1. NaSnN (No. 186): r²SCAN cell volume per atom 17.4 Å³ per atom [lab value: volume = 17.44 Å³/atom (220 K, diffraction)]
2. Mo2ZrN3 (No. 164), biaxial ε∥ = -2%, (0001) plane: PET-MAD-S 1.6 (machine-learned potential) cell volume per atom 10.3 Å³ per atom
3. ScPb2TaO6 (No. 25): PBEsol cell volume per atom 13.6 Å³ per atom
4. 14H-SiC: LDA cell volume per atom 10.1 Å³ per atom [lab value: volume = 10.35 Å³/atom (diffraction)]
5. W (Im-3m): PBE cell volume per atom 16.1 Å³ per atom [lab value: volume = 15.85 Å³/atom (diffraction)]
6. Lu4IrCuZn2 (R-3m): PET-MAD-S 1.6 (machine-learned potential) cell volume per atom 19.5 Å³ per atom
7. rock-salt CsCl (Fm-3m): r²SCAN cell volume per atom 43.0 Å³ per atom [lab value: volume = 43.24 Å³/atom (diffraction)]
8. fluorite-type GeO2: MACE-MPA-0 (machine-learned potential) cell volume per atom 9.3 Å³ per atom [lab value: GeO2 (P42/mnm): volume = 9.23 Å³/atom (diffraction)]
9. Sn2STe (No. 8): MACE-MPA-0 (machine-learned potential) cell volume per atom 28.8 Å³ per atom
10. In5PAs3Sb (No. 8): PBEsol cell volume per atom 28.8 Å³ per atom
11. InS (No. 187), biaxial ε∥ = +1.5%, (0001) plane: PBE+D3(BJ) cell volume per atom 26.4 Å³ per atom [lab value: unstrained InS (Pnnm): volume = 23.29 Å³/atom (diffraction)]
12. TiO2 (No. 152): GFN1-xTB (tight binding) cell volume per atom 17.0 Å³ per atom [lab value: TiO2 (P42/mnm): volume = 10.41 Å³/atom (diffraction)]